Compound  Space group  Case  experiment  Method  Remark  Result
monoclinic Sn8Au2Pd3Cu  Pm, no. 6  -  -  r²SCAN  -  cell volume per atom 22 Å³ per atom
hexagonal cadmium selenide  -  -  electron mass 0.13 m_e (mean value)  GAM  -  me* 0.06 m0
MgAuSb  P63mc  -  -  r²SCAN  -  ΔEf -0.4 eV/atom
C10H8N2S2  P21/c  -  volume 10.94 Å³/atom (153 K, diffraction)  r²SCAN+D3(BJ)  -  cell volume per atom 11 Å³ per atom
tetragonal YSrF5  P4/mmm, no. 123  -  -  GW (G₀W₀@PBEsol)  -  calculated E_gap 9.9 eV
triclinic copper indium sulfide  P1, no. 1  -  -  HSE06  doubtful: it includes the strain energy of another functional's geometry  energy per atom referenced to the I-42d atomic arrangement 40.15 meV per atom
tetragonal Al3CuP2Te2  P-4m2, no. 115  -  -  PBEsol+U+SOC  -  lowest zone-center optical phonon frequency (negative if imaginary) 50.38 cm-1
SrCaCo4O4  I422  -  -  PBEsol  doubtful  ΔEf -0.8 eV/atom
triclinic C12H10I2ZnN2O4  P-1, no. 2  -  -  r²SCAN+rVV10  doubtful: it includes the strain energy of another functional's geometry  ΔEf -0.4 eV/atom
trigonal Te2Se  P-3m1, no. 164  -  -  HSE06+D3(BJ)  doubtful: it includes the strain energy of another functional's geometry  ΔE relative to P63mc 11.20 meV per atom
Sn6Ge5Si  P3m1  -2.4% biaxial strain in the (0001) plane, other dimensions held  -  HSE06  -  near-Fermi-level density of states (DOS, window half-width ≈ 0.4 eV) 0.128 states/eV per atom
monoclinic silicon diselenide  P2_1/c, no. 14  -2% [010] uniaxial strain  -  HSE06  -  longest Se–neighbour distance in the first coordination sphere 2.298 Å; mean transverse strain ε_trans 0.905 %
trigonal AuTiB  P-3m1, no. 164  -  -  HSE06  -  calculated E_gap 0.0 eV
monoclinic HgAu2SiSTe3  Cm, no. 8  -  -  SevenNet-0 (machine-learned potential)  -  lowest zone-center optical phonon frequency (negative if imaginary) 14.35 cm-1
rhombohedral SnPb3SeTe3  R3m, no. 160  -  -  r²SCAN  -  ΔEf -0.5 eV/atom
orthorhombic Bi2SnBa  Cmcm, no. 63  ε_biax = +3% in the (100) plane  -  HSE06  -  calculated E_gap 0.0 eV